Formula, Symmetry, Case, Theory, Remark, Result, lab value
AgZnPS4, I-4, -, DFT (r2SCAN), -, mean atomic volume 22.2 Å3/atom, AgZnPS4 (Pna21): volume 20.59 Å³/atom (diffraction)
InSnI3, Cmcm, -, DFT (r2SCAN), -, total magnetic moment per atom 0.00 μ_B/atom, -
SO2Cl2, Fdd2, -, hybrid DFT (HSE06), -, theoretical E_gap 5.55 eV, -
cubic double perovskite Sr2CoSbO6, -, NM calculation, DFT-PBE, -, mean atomic volume 12.2 Å3/atom, -
TiW2Al, Fm-3m, -, DFT-PBE, -, theoretical E_gap 0.00 eV, -
Li7Fe6O13, R-3, -, r2SCAN+U, the magnetic order is undecided, largest site-resolved magnetic moment 3.95 μB; net magnetization 0.05 T; magnetic energy difference ΔE = E_other − E_FM (lowest-energy other order) -81 meV per magnetic atom, -
Lu3Pt3AlSi2, P-62m, -, DFT-PBE, -, calculated density 12.31 g/cm^3; energy relative to competing phases 45 meV/atom; atomization energy per atom 5.75 eV per atom; electronic DOS g(E_F) 0.40 per eV per atom, -
NaAgCrF6, C2/c, -, r2SCAN+U, -, mean atomic volume 13.0 Å3/atom, -
Hf5Al3, P6_3/mcm, -, DFT (r2SCAN), -, calculated density 10.04 g/cm^3; energy relative to competing phases 49 meV/atom; atomization energy per atom 5.66 eV per atom; electronic DOS g(E_F) 0.80 per eV per atom, -
KNiBr3, P63/mmc, compare: mixture, DFT-PBEsol, -, V_0 (PBEsol) 26.50 Å3/atom; formation energy calculated with the PBEsol functional -0.892 eV per atom; maximum local magnetic moment (PBEsol) 1.30 μB, -
LiNi4Ga, Amm2, -, DFT-PBE, -, mean atomic volume 11.4 Å3/atom, -
Sr3P4, Fdd2, -, DFT (r2SCAN), -, total magnetic moment per atom 0.00 μ_B/atom, -